First-principles data

Calculations on hexagonal-diamond germanium(0001) (slab thickness 6.7 Å, H-passivated) with hybrid DFT (HSE06) yield a calculated direct gap E_g,dir of 1.078 eV.
With hybrid DFT (HSE06), we obtain for a two-dimensional structure of HfSnS4 (P2/m) (2-layer slab) a calculated direct gap E_g,dir of 1.797 eV.
When bulk Ag2Se (P212121) is measured, the band gap is 0.2 eV (polycrystal). With revPBE, we obtain for the (100) surface of Ag2Se (P212121) (6.7 Å film) a calculated direct gap E_g,dir of 0.893 eV.
In the lab, bulk CdSe (P63mc) shows a band gap of 1.7 eV (300 K). Calculations on a (10-10) slab of cadmoselite (cadmium(II) selenide) (11.2 Å thick film) with HSE06@PBE yield a calculated direct gap E_g,dir of 1.923 eV.
With r2SCAN+D3(BJ), we obtain for InGaS2 (P-3m1) a calculated direct gap E_g,dir of 1.527 eV.
With DFT-PBE, we obtain for InAlO3 (Cc) a calculated direct gap E_g,dir of 2.332 eV.
With DFT-PBE, we obtain for K4OI2(100) (I4/mmm) (8.0 Å thick film) a calculated direct gap E_g,dir of 0.941 eV.
As measured, bulk BaF2 (fluorite, Fm-3m) has a smallest direct gap of 11.0 eV (single crystal, Γ15-Γ1 interband transition, above exciton peak, reflection spectra). With HSE06@PBE, we obtain for the (111) surface of cubic BaF2 (Fm-3m) (7.2 Å film) a calculated direct gap E_g,dir of 8.047 eV.
When SrCd2P2 (P-3m1) is measured, the band gap is 1.29 eV (a direct gap, at 298 K, by photoluminescence, on a powder). With HSE06@PBE, we obtain for SrCd2P2 (P-3m1) a calculated direct gap E_g,dir of 1.379 eV.
With DFT (r2SCAN), we obtain for KAgSiO3 (C2/c) a calculated direct gap E_g,dir of 2.112 eV.
In the lab, bulk Ta2O5 (Amm2) shows a band gap of 4.0 eV (powder, diffuse reflectance). Calculations on the (010) surface of Ta2O5 (Pmmn) (13.0 Å film) with HSE06@PBE yield a calculated direct gap E_g,dir of 3.810 eV.
Calculations on CuPt-ordered In2PAs(11-20) (R3m) (4.2 Å thick film) with DFT-PBEsol yield a calculated direct gap E_g,dir of 1.711 eV.
In experiments on bulk MgGeO3 (Pbca), the optical gap is 5.68 eV (polycrystal, 295 K, diffuse reflectance). With hybrid DFT (HSE06), we obtain for clinopyroxene magnesium metagermanate(001) (C2/c) (10.2 Å thick film) a calculated direct gap E_g,dir of 4.236 eV.
Calculations on SnGeSeTe (P4mm) with DFT-PBE (remark: doubtful: the gap is so narrow that the bands may be crossed or inverted) yield a calculated direct gap E_g,dir of 0.192 eV.
As measured, bulk GeO2 (hexagonal, quartz type, P3121) has a band gap of 6.6 eV. With DFT-PBEsol, we obtain for α-quartz germanium(IV) oxide(0001) (P3221) (15.2 Å thick film) a calculated direct gap E_g,dir of 3.513 eV.
With DFT-PBE, we obtain for Cs2LiCl3(110) (Cmcm) (4.2 Å thick film) a calculated direct gap E_g,dir of 4.479 eV.
Calculations on InGaAsSb(11-20) (R3m) (8.8 Å thick film) with DFT (LDA) yield a calculated direct gap E_g,dir of 0.708 eV.
With HSE06@PBE, we obtain for CaMg2Bi2(11-20) (P-3m1) (9.5 Å thick film) a calculated direct gap E_g,dir of 1.101 eV.
With DFT-PBE, we obtain for the (110) surface of NaAgO (F-43m) (6.0 Å film) a calculated direct gap E_g,dir of 0.463 eV.
With DFT (LDA), we obtain for a two-dimensional structure of Bi4Se5Te (C2/m) (2-layer slab) a calculated direct gap E_g,dir of 0.454 eV.
Calculations on SrAgSeF (P4/nmm) with HSE06@PBE yield a calculated direct gap E_g,dir of 1.976 eV.
Experimentally, bulk HfO2 (phase not stated) has a smallest direct gap of 5.9 eV. Calculations on the (001) surface of rutile HfO2 (P42/mnm) (6.4 Å film) with hybrid DFT (HSE06) yield a calculated direct gap E_g,dir of 5.759 eV.
Experiment gives bulk BeO (wurtzite, P63mc) a band gap of 10.59 eV. Calculations on beryllium monoxide(001) (P42/mnm) (4.0 Å thick film) with GLLB-SC yield a calculated direct gap E_g,dir of 9.426 eV.
Calculations on a sheet of AuBr (P42/ncm) (4 layers) with r2SCAN+D3(BJ) yield a calculated direct gap E_g,dir of 1.924 eV.